When La$_2$Co$_4$MgZn [Amm2] is calculated with HSE, the net magnetic moment is 0.82 μB/atom.
When V5B6 [Cmmm] is calculated with GGA-PBEsol, the density of states within about 0.4 eV of the Fermi level is 0.372 states/eV per atom.
When Hf$_2$ZrGe$_2$ [P4/mbm] is calculated with r²SCAN, the density of states within about 0.2 eV of the Fermi level is 0.668 states/eV per atom.
When PbS [Cmcm] (at 6 gigapascals) is calculated with r2SCAN+rVV10 (remark: doubtful), the extinction coefficient at 589 nm is 0.857.
We ran SCAN+rVV10 on CrB-type VB (-1.5% [100] uniaxial strain) and found that its volume is 8.8 Å³/atom. As measured, unstrained VB (Cmcm) has a volume of 9.16 Å³/atom (295 K, diffraction).
We ran GGA-PBEsol on MgMnRu$_4$Ga$_2$ [P4/mmm] (P4/mmm configuration, 67% heteroatomic pairs) and found that its net magnetic moment is 0.26 μB/atom.
We ran HSE on AgGaSe$_2$O$_8$ [C2/m] (+1.2% [001] uniaxial strain) and found that its lattice constant a is 8.299 Å, its lattice constant b is 5.390 Å, its lattice constant c is 7.685 Å, its density is 4.480 g/cm³, its mean distance to the nearest neighbour is 1.717 Å and its shortest distance from Ga to its first shell of neighbours is 1.935 Å.
We ran PET-OMat-S (machine-learned potential) on Ga$_4$PAsSb$_2$ [Cm] (under +6.75% shear between [001] and [010]) and found that its energy relative to the unstrained cell is 12.54 meV/atom and its shear stress is 2.282 GPa.
We ran PET-OMAD-S (machine-learned potential) on InGa$_3$Al$_3$P$_7$ [R3m] and found that its shear modulus (Hill average) is 40.51 GPa, its Young's modulus (Hill average) is 103.5 GPa, its elastic constant C11 is 138.8 GPa, its elastic constant C12 is 50.42 GPa, its elastic constant C13 is 41.63 GPa and its elastic constant C33 is 153.0 GPa.
When ordered Ba$_{0.25}$Ca$_{0.75}$O [Cmmm] (at 4.5 gigapascals) is calculated with HSE, the longest distance from O to its first shell of neighbours is 2.580 Å and the change in volume is -4.060 %.
We ran DFT-LDA on RuIr [Pmma] and found that its density of states within about 0.2 eV of the Fermi level is 0.930 states/eV per atom and its mean Fermi velocity is 4.901 10⁵ m/s.
When MgSnF6 [P312] is calculated with PBEsol+D3(BJ), the bulk modulus is 60 GPa.